Calculated properties

At the r2SCAN level, Mg₃Zr₂In₃ in No. 47 shows a cell volume per atom of 21.4 Å³/atom. According to r2SCAN, SrPt in P63/mmc has an avg. Bader charge (Sr) of 1.35 e and an avg. Bader charge (Pt) of -1.35 e. According to r2SCAN, Ag2BiO3 in Pnn2 has a number of 2p electrons per oxygen atom in filled states of 5.0 and a centre of gravity of the occupied O 2p states with respect to the top of the valence band of -3.40 eV. At the r2SCAN level, TiTa₃S₆ in No. 182 shows a formation energy of -1.41 eV/atom. At the r2SCAN level, Rb₂Pa(IO₃)₆ in No. 148 shows an ab-plane effective electron mass of 1.3 m₀ and a c-axis electron effective mass of 1.3 m₀. According to r2SCAN+rVV10, RbLaCdSe₃ in No. 63 has a Cd–Se nearest-neighbor distance of 2.60 Å, a La–Se nearest-neighbor distance of 3.02 Å and a Rb–Se nearest-neighbor distance of 3.45 Å. According to r2SCAN, NdB4 in P4/mbm has a plasma energy of 2.95 eV, an rms band velocity at the Fermi level of 6.19 ×10⁵ m/s, a ρλ of 37.3 ×10⁻¹⁶ Ω m², a ħω_p,min of 2.65 eV, a maximum plasma frequency of 3.47 eV and a ρλ product along the best axis of 26.4 ×10⁻¹⁶ Ω m². At the r2SCAN level, Sc₄Ru₃Cu in No. 123 shows an avg. Bader charge (Sc) of 1.48 e, an avg. Bader charge (Ru) of -1.64 e and an avg. Bader charge (Cu) of -1.00 e. According to r2SCAN, VRhPt2 in Amm2 has a N(E_F) of 0.78 per eV per atom. According to r2SCAN+rVV10, Cs2PaUSe4 in P2/m has a Pa–Se nearest-neighbor distance of 2.91 Å, a U–Se nearest-neighbor distance of 2.95 Å and a Cs–Se nearest-neighbor distance of 3.55 Å. According to r2SCAN+rVV10, FrBiCdCl₆ in No. 149 has an avg. Bader charge (Fr) of 0.91 e, an avg. Bader charge (Bi) of 1.76 e, an avg. Bader charge (Cd) of 1.23 e and an avg. Bader charge (Cl) of -0.65 e. According to r2SCAN+U, LiBaCoF₆ in No. 14 has an average Bader volume of Li of 3.0 Å3, an average Bader volume of Ba of 23.1 Å3, an average Bader volume of Co of 7.2 Å3 and an average Bader volume of F of 14.1 Å3. According to HSE06, Pr₂US₅ in No. 62 (remark: 4f levels left out) has a theoretical minimum direct band gap of 1.54 eV. According to r2SCAN+U, BaMn₂CmO₅ in No. 123 has a cell volume per atom of 13.5 Å³/atom. At the r2SCAN level, Dy₅Tc₂O₁₂ in No. 12 shows a m_e* of 20.00 m₀. According to r2SCAN, AuZnGe in No. 216 has a plasma energy of 7.21 eV, an rms band velocity at the Fermi level of 11.7 ×10⁵ m/s and a ρλ of 11.4 ×10⁻¹⁶ Ω m². According to r2SCAN+U, CaCr2O4 in Cmcm has a cell volume per atom of 10.3 Å³/atom. When CaCr2O4 (Pmmn) is measured, the volume is 11.79 Å³/atom (diffraction). At the r2SCAN level, Nb₂NiGa₃ in No. 194 shows an ε_2^inter(0.5 eV) of 54, an ε_2^inter(0.75 eV) of 54, an ε_2^inter(1 eV) of 43, an ε_2^inter(1.25 eV) of 31, an ε_2^inter(1.5 eV) of 22 and an ε_2^inter(2 eV) of 24. At the r2SCAN level, K₃GdGe₃O₈(OH)₂ in No. 62 shows a ΔE_hull of 0.0 meV atom⁻¹, a cohesive energy of the solid of 4.78 eV/atom and a theoretical density of 3.81 g/cc. At the r2SCAN level, Ca₂Pt₄ZnSb₃ in No. 115 shows a number of 5p electrons per antimony atom in filled states of 3.8 and an antimony 5p band centre (filled states only, Fermi level at zero) of -4.15 eV. At the r2SCAN level, Ca₃Au₂Sn in No. 123 shows an absorption cross section per unit volume of a small sphere in water from 400 to 700 nm of 34 μm²/μm³ and an absorption cross section per unit volume of a small sphere in water from 700 to 1350 nm of 3.8 μm²/μm³. At the r2SCAN level, Y₂CuAu₄Al₃ in No. 115 shows an optical reflectivity R at 450 nm of 35 %, an optical reflectivity R at 550 nm of 56 %, an optical reflectivity R at 633 nm of 71 % and an optical reflectivity R at 650 nm of 72 %. According to r2SCAN, TaNbRhAu in No. 99 has a 5d-projected local density of states at the Fermi level per eV per tantalum atom of 0.56, a 4d-projected local density of states at the Fermi level per eV per niobium atom of 1.25, a 4d-projected local density of states at the Fermi level per eV per rhodium atom of 0.38 and a 5d-projected local density of states at the Fermi level per eV per gold atom of 0.10. According to r2SCAN+rVV10, GdBiBr₆ in No. 5 has a number of 5d electrons per gadolinium atom in filled states of 1.7, a number of 4f electrons per gadolinium atom in filled states of 7.1, a centre of gravity of the occupied Gd 4f states with respect to the top of the valence band of -3.90 eV, a number of 6s electrons per bismuth atom in filled states of 2.0, a centre of gravity of the occupied Bi 6s states with respect to the top of the valence band of -9.20 eV and a number of 6p electrons per bismuth atom in filled states of 2.0. At the r2SCAN level, Y₄Cu₃In in No. 25 shows a formation energy of -0.29 eV/atom. At the r2SCAN level, La3Cu4Al2 in C2/m shows an electric field gradient (EFG) V_zz at aluminum nuclei of 1.12 ×10²¹ V/m², a quadrupole asymmetry parameter for aluminum of 0.05, an absolute value of eQV_zz/h at the aluminum nucleus of 3.96 MHz and a frequency of the uppermost Al NQR line of 1.19 MHz. At the HSE06 level, C₂H₅AgN₂O₅ in No. 4 shows a theoretical minimum direct band gap of 4.53 eV and a theoretical electronic band gap E_g with SOC included of 4.11 eV. At the r2SCAN level, NbPd₆Sb in No. 123 (remark: metallic, and in good metals electrons carry most of the heat) shows an electronic part of the thermal conductivity at 300 K derived from the electrical resistivity via the W–F law of 18 W/(m K), a Pugh's ratio B/G of 3.02, a longitudinal wave speed c_L of 4.77 km s⁻¹, a transverse sound velocity of 2.29 km s⁻¹, a mean sound speed of 2.57 km s⁻¹, a characteristic Debye temperature Θ of 305 K and a lower limit of lattice thermal conductivity of 0.82 W/(m K). At the r2SCAN+rVV10 shifted to the HSE06 gap level, C₁₀H₁₆N₂O₈Pd in No. 1 shows a direct optical absorption onset E_onset at 1 μm⁻¹ of 5.18 eV, a theoretical absorption edge offset above E_g of 0.60 eV, a direct optical absorption onset E_onset at 10 μm⁻¹ of 5.49 eV, an α_direct at λ = 589 nm of 0.00 per μm and a η_max of an ideal 0.5 μm thick solar cell (direct transitions only) of 0.0 %. At the r2SCAN level, La₄PdAl₁₂ in No. 229 shows an ε_2^inter(0.5 eV) of 75, an ε_2^inter(0.75 eV) of 52, an ε_2^inter(1 eV) of 46, an ε_2^inter(1.25 eV) of 34, an ε_2^inter(1.5 eV) of 31 and an ε_2^inter(2 eV) of 27. At the r2SCAN level, La6AgIn5 in Cmmm shows an optical reflectivity R at 450 nm of 55 %, an optical reflectivity R at 550 nm of 58 %, an optical reflectivity R at 633 nm of 55 % and an optical reflectivity R at 650 nm of 56 %. According to r2SCAN+rVV10, C₉H₉CuIN₃ in No. 2 has a stiffness coefficient c45 of 0.1 GPa, a stiffness coefficient c46 of -1.4 GPa and a stiffness coefficient c56 of 0.9 GPa.